{"formula": "Cs2PbCu2Cl6", "sg": "C2/m", "xc": "r2SCAN+rVV10", "conduction-band effective mass [m0]": 0.39}
{"formula": "Cr2C", "sg": "Pnnm", "xc": "r2SCAN meta-GGA", "ε″ (interband, 0.5 eV)": 16, "ε″ (interband, 0.75 eV)": 44, "ε″ (interband, 1 eV)": 48, "ε″ (interband, 1.25 eV)": 33, "ε″ (interband, 1.5 eV)": 31, "ε″ (interband, 2 eV)": 26}
{"formula": "C11H10Br2O3", "sg": "P21", "xc": "r2SCAN+rVV10", "mean Bader charge on carbon atoms [e]": 0.22, "mean Bader charge on hydrogen atoms [e]": 0.10, "mean Bader charge on oxygen atoms [e]": -1.14, "mean Bader charge on bromine atoms [e]": 0.01}
{"formula": "LiNbO3", "sg": "Pbcm", "xc": "r2SCAN meta-GGA", "average volume per atom [Å^3/atom]": 10.6, "experimental value": "LiNbO3 (R3c): volume = 10.63 Å³/atom (293 K, diffraction)"}
{"formula": "AsTe2", "sg": "C2/m", "xc": "r2SCAN+rVV10", "EFG Vzz (As) [×10²¹ V/m²]": -7.86, "asymmetry parameter η of the As EFG tensor": 0.51, "As quadrupolar coupling magnitude [MHz]": 59.1, "maximum arsenic nuclear quadrupole resonance (NQR) frequency [MHz]": 30.8}
{"formula": "K2TmYO4", "sg": "P2/m", "xc": "r2SCAN meta-GGA", "conduction-band effective mass [m0]": 0.71}
{"formula": "Rb2LiPuI5", "sg": "Cmc21", "xc": "r2SCAN+U", "nearest-neighbour Li–I distance [Å]": 2.69, "nearest-neighbour Pu–I distance [Å]": 3.21, "nearest-neighbour Rb–I distance [Å]": 3.62}
{"formula": "NaCa2ReN4", "sg": "Pmn21", "xc": "r2SCAN meta-GGA", "hole eff. mass (a direction) [m0]": 4.7, "mh* (∥ c) [m0]": 4.7, "b-axis hole mass mh,b [m0]": 9.5}